Simulation summary

At the DFT (PBEsol) level, V2TaNbC4 (C2/m) shows an E_form of -0.55 eV/atom. At the optB86b-vdW level, AlGaN2 (P3m1) (-1.5% uniaxial strain along [1-100], other dimensions held) shows a directional harmonic mean hole mass ⟨1/mh*⟩⁻¹ of 0.604 m0, a strain energy per atom of 2.893 meV/atom and a uniaxial stress (tension positive) of -5.471 GPa. According to GFN1-xTB (tight binding), GeSi7 (R3m) has a theoretical band gap of 0.48 eV. According to r2SCAN meta-GGA, Y2InN3 (P-3m1) (under an applied pressure of 15 GPa) has a theoretical band gap of 1.65 eV. According to r2SCAN meta-GGA, BaCa2PAs (P4mm) has an electron effective mass m* of 0.35 m0. According to MACE-MPA-0 (machine-learned potential), indium monoantimonide (InSb) (F-43m) (using the GaSb cell parameters) (remark: without LO-TO splitting) has a highest Γ-point phonon frequency of 223 cm-1. When unstrained InSb (zincblende, F-43m) is measured, the highest zone-centre phonon is 179.6 cm⁻¹ (300 K, polarized micro-Raman). At the DFT-LDA level, tin difluoride (SnF2) (P42/mnm) shows a theoretical minimum direct energy gap of 2.722 eV. According to HSE06@PBE, CuPt-ordered Ga2PAs (R3m) (+2.25% (0001) biaxial strain, out-of-plane dimension fixed) has a theoretical minimum direct energy gap of 1.081 eV. Experimentally, GaP0.5As0.5 (alloy, F-43m) has a smallest direct gap of 2.04 eV (polycrystal, 1e+17 carriers per cm³, 300 K, electroreflectance).